formula, space group, case, functional, remark, result, expt.
wurtzite BeTe, P63mc, -1.5% biaxial strain in the (0001) plane, PBEsol, -, static ε_r 8.4, -
tetragonal rutile tin dioxide, -, (001)-plane biaxial strain: +1%, PBE, -, theoretical E_g 0.56 eV, "unstrained SnO2 (rutile, P42/mnm): band gap 3.54 eV (298 K, direct)"
rocksalt cadmium oxide, -, -, PBE, -, average volume per atom 13.7 Å³ per atom, volume 12.95 Å³/atom (diffraction)
β-manganese dioxide, -, -, PBE, not the ground state, net magnetic moment μ 1.00 μB per atom, -
monoclinic ScIn2GaN4, "C2/m, monoclinic", -, revTPSS, doubtful, hole conductivity effective mass (directional harmonic mean) 0.634 m_e, -
hexagonal AuPbO2, "P6_3/mmc, hexagonal", -, PBE, -, average volume per atom 19.1 Å³ per atom, -
monoclinic HgZn5Te6, "Cm, monoclinic", -, r2SCAN, -, unit-cell edge length a 7.576 angstrom; lattice parameter b 13.12 angstrom; cell length c 7.577 angstrom; ρ 6.046 g cm⁻³; mean nearest-neighbour distance 2.657 angstrom; interaxial angle β in the conventional cell 109.5 degrees, -
hexagonal Ti3MoS8, "P-6m2, hexagonal", -, r2SCAN, doubtful, D(E) averaged from about 0.4 eV below to about 0.4 eV above E_F 0.192 states/eV per atom, -
trigonal Pt4Au3Ag2Sn3, "P-3m1, trigonal", at 9 GPa, optB88-vdW, -, theoretical E_g 0.00 eV, -
tetragonal TaMoC2, "P4/mmm, tetragonal", -, MACE-MPA-0 (machine-learned potential), -, lowest optical phonon frequency at Γ (imaginary shown as negative) 62.11 cm-1, -
Heusler Rh2CuSn, -, (001)-plane biaxial strain: +1.2%, PBEsol, -, lowest optical phonon frequency at Γ (imaginary shown as negative) 162.1 cm-1, -
body-centered cubic potassium, -, -, PBE, -, stiffness matrix element C44 2.69 GPa; Poisson's ratio (Voigt–Reuss–Hill average) 0.349, "C44 1.9 GPa (cubic, single crystal, 298 K, adiabatic), Poisson's ratio 0.35 (bcc, polycrystal, derived from measured elastic moduli)"